Calculated properties

At the DFT-HSE06 level, BaAgCrTe₃ [P2₁/m, monoclinic] (spins ferromagnetic) shows a total magnetic moment per atom of 0.5 Bohr magnetons per atom.
At the DFT (LDA) level, FeNi₆Cu [P4/mmm, tetragonal] shows a formation energy from the elements of 0.0 eV/atom.
According to DFT-PBEsol, YFeB [P4/nmm, tetragonal] (+2% biaxial strain in the (001) plane) has a D(E) averaged from about 0.2 eV below to about 0.2 eV above EF of 1.086 states/eV per atom and an E_strained − E_unstrained of 5.126 meV/atom.
At the DFT-r2SCAN level, MoNi₂Si₂ [I4/mmm, tetragonal] shows a cell volume per atom of 12 A^3/atom.
At the DFT-HSE06 level, MgHg3S4 [C2/m] shows a cell volume per atom of 22 A^3/atom.
At the rev-vdW-DF2 level, TiTeSe2 [Pm] shows a calculated energy gap of 0.0 eV.
According to MS2, ScInSe₂O₈ [P-3m1, trigonal] has a cell volume per atom of 17 A^3/atom.
At the DFT-HSE06 level, Ga₂Se₂Te [I4₁md, tetragonal] (-1% biaxial strain in the (100) plane) shows a c-axis length of 10.77 Å, a ρ of 4.879 g/cm3, a mean nearest-neighbor separation of 2.449 Å, a shortest center-to-vertex distance in the Ga coordination polyhedron of 2.420 Å, a longest Ga bond length in the first coordination shell of 2.570 Å and a strain perpendicular to the (100) plane of 0.434 %. When unstrained Ga2Se2Te (I41md) is measured, a = 7.261, c = 10.72 Å (diffraction).
According to DFT-PBEsol, RbKNaSb [P-6m2, hexagonal] has a calculated energy gap of 0.4 eV.
According to DFT-r2SCAN, Cd₅Hg₃Se₆Te₂ [R3m, rhombohedral] (+0.75% uniaxial strain along [1-100]) has a cell volume per atom of 31 A^3/atom.
At the DFT-r2SCAN level, ZrNi₆Ge₆ [P6/mmm, hexagonal] shows a single-crystal elastic constant C33 of 388.6 GPa, a single-crystal elastic constant C44 of 67.65 GPa, a Poisson's ratio from the Hill-averaged bulk and shear moduli of 0.315, a longitudinal acoustic velocity (polycrystalline average) of 5.534 km/s, a polycrystalline transverse sound velocity of 2.874 km/s and a Debye temperature from elastic wave velocities of 404.3 K.
According to DFT-HSE06, β-HgS [F-43m] has a cell volume per atom of 26 A^3/atom. In the lab, it shows a volume of 25.05 Å³/atom (diffraction).
According to DFT-PBEsol, LaLuO₃ [P3m1, trigonal] (-1.6% biaxial strain in the (11-20) plane) has a calculated energy gap of 4.0 eV. Experimentally, unstrained LaLuO3 (perovskite, Pnma) has an optical gap of 5.6 eV.
At the r2SCAN+rVV10 level, Sn₄Te₃SeH₄I₄ [R3m, rhombohedral] (remark: doubtful: the gap is so narrow that the bands may be inverted) shows a conduction-band effective mass of 0.50 m_e.
According to SevenNet-l3i5 (machine-learned potential), Cu₃Pb₃Se₅Te [P3m1, trigonal] (remark: without LO-TO splitting) has a highest phonon wavenumber at q = 0 (without LO–TO splitting) of 151 cm⁻¹.
According to MACE-MPA-0 (machine-learned potential), Ca₂YO₃ [P-3m1, trigonal] has a G_VRH of 65.54 GPa, a Hill-averaged Young's modulus of 163.3 GPa, a single-crystal elastic constant C11 of 190.7 GPa, a single-crystal elastic constant C12 of 53.95 GPa, a single-crystal elastic constant C13 of 65.56 GPa and a single-crystal elastic constant C33 of 216.4 GPa.
According to PET-OMAD-S (machine-learned potential), Au4Cu3In [I4/mmm] (+2.4% uniaxial strain along [100]) has a cell volume per atom of 15 A^3/atom.
At the DFT-PBEsol level, K2CdSiS4 [I-42m] shows a softest optical mode frequency at q = 0 (negative if unstable) of 46.91 cm⁻¹, an average electronic part of the relative permittivity of 4.171, a polarization-averaged long-wavelength refractive index of 2.042 and a birefringence Δn (ne − no) of -0.221.
According to DFT-r2SCAN, Be₃CdS₄ [P-43m, cubic] has a compression modulus of 86 GPa.
At the BEEF-vdW level, PbSi₆CGe₆ [Cm, monoclinic] (+1% biaxial strain in the (001) plane, other dimensions held) shows an E_strained − E_unstrained of 2.069 meV/atom and a ⟨σ∥⟩ (tension positive) of 1.618 GPa.
According to SevenNet-l3i5 (machine-learned potential), Y₄SbTe₃ [Cmmm, orthorhombic] has a G_VRH of 19.94 GPa, a Hill-averaged Young's modulus of 53.48 GPa, a Poisson's ratio from the Hill-averaged bulk and shear moduli of 0.341, a longitudinal acoustic velocity (polycrystalline average) of 3.709 km/s, a polycrystalline transverse sound velocity of 1.823 km/s and a Debye temperature from elastic wave velocities of 196.7 K.
According to SevenNet-0 (machine-learned potential), Lu2AsO2 [I4/mmm] (remark: without LO-TO splitting) has a highest phonon wavenumber at q = 0 (without LO–TO splitting) of 545 cm⁻¹.
At the DFT-PBEsol level, Pb₂HfTiO₆ [Fm-3m, cubic] (remark: doubtful) shows a conduction-band effective mass of 0.77 m_e.
At the DFT-PBEsol level, Nb₄Pt₅Pd [P4/mmm, tetragonal] (remark: without LO-TO splitting) shows a highest phonon wavenumber at q = 0 (without LO–TO splitting) of 238 cm⁻¹.
According to DD-r2SCANH, AlSCl [R3m, rhombohedral] (+1.6% uniaxial strain along [11-20], other dimensions held) has a calculated energy gap of 6.0 eV.
At the HSE12 level, Ru₇Co [Fm-3m, cubic] (+0.8% biaxial strain in the (001) plane) shows a D(E) averaged from about 0.2 eV below to about 0.2 eV above EF of 0.730 states/eV per atom, an E_strained − E_unstrained of 3.135 meV/atom and a ⟨σ∥⟩ (tension positive) of 4.766 GPa.
At the r2SCAN+rVV10 level, SnAsSe [Pnna, orthorhombic] shows a calculated minimum direct band gap of 1.618 eV.
At the DFT-r2SCAN level, double perovskite Ba2FeMoO6 [Fm-3m] (-2.4% biaxial strain in the (110) plane) (remark: doubtful) shows an E_strained − E_unstrained of 16.23 meV/atom.
According to B1WC, chalcopyrite AgAlS₂ has a cell volume per atom of 21 A^3/atom. As measured, it has a volume of 20.80 Å³/atom (diffraction).
At the DFT-r2SCAN level, NiAs-type PtSn (+2.4% shear strain between [11-20] and [1-100]) shows a D(E) averaged from about 0.2 eV below to about 0.2 eV above EF of 0.351 states/eV per atom, a mean carrier speed at the Fermi energy of 10.14 10⁵ m/s, an E_strained − E_unstrained of 0.812 meV/atom and a τ of 0.576 GPa.
At the mTASK level, MgGeO₃ ilmenite shows a calculated minimum direct band gap of 6.488 eV. Measurements on MgGeO3 (Pbca) find an optical gap of 5.68 eV (polycrystal, 295 K, diffuse reflectance).
At the rVV10 level, Hf2TiV2Se10 [P-3m1] shows a total magnetic moment per atom of 0.1 Bohr magnetons per atom.